Computed values

We ran rMS-RPBEl on Zr₂AgGa in No. 225 and found that its calculated band gap is 0.00 eV.
When MgAgAs-type TiPtGe is calculated with r2SCAN0, the calculated band gap is 2.47 eV.
When Ir₂Cu₂Ni in No. 166 is calculated with HSE06, the calculated band gap is 0.00 eV.
When CuAgSn₂N₂O₂ in No. 6 is calculated with PBEsol+D3, the calculated band gap is 0.00 eV.
When fluorite-type PtSn₂ in No. 225 (ε_biax = +2.4% in the (110) plane, all other strains zero) is calculated with r2SCAN, the calculated band gap is 0.00 eV.
We ran HSE06 on Li₂MgCdBiSb in No. 25 ([001], [100] shear strain component = +1.8%) and found that its calculated band gap is 0.91 eV.
When Sn2GeSiO8 in Cmmm is calculated with r2SCAN, the calculated band gap is 2.26 eV.
We ran HSE06 on MgIn₂ZnF₆ in No. 225 and found that its calculated band gap is 3.62 eV.
We ran HISS on Ag₂CdGeSe₂Te₂ in No. 42 (fixed Ag₂CdSiSe₂Te₂ cell) and found that its calculated band gap is 0.78 eV.
When GaBNAs in No. 187 (ε_biax = +1% in the (0001) plane) is calculated with r2SCAN+rVV10, the calculated band gap is 0.31 eV.
When Ta₃NbCo₂ in No. 42 is calculated with PBEsol, the calculated band gap is 0.00 eV.
We ran rev-vdW-DF2 on In₄NP₃ in No. 160 and found that its calculated band gap is 0.00 eV.
We ran r2SCAN on anatase-type SnO₂ and found that its calculated band gap is 2.29 eV. When SnO2 (rutile, P42/mnm) is measured, the band gap is 3.8 eV (powder, UV-vis-NIR diffuse reflectance).
We ran HSE06+D3(BJ) on ZrSn₂Se₆ in No. 148 (remark: doubtful) and found that its calculated band gap is 0.56 eV.
When ZrSiS in No. 129 is calculated with HSE06, the calculated band gap is 0.00 eV. As measured, it has a band gap of 0 eV (tetragonal layered, metallic, no gap).
We ran revTPSS on Heusler MnCo₂Ti and found that its calculated band gap is 0.00 eV.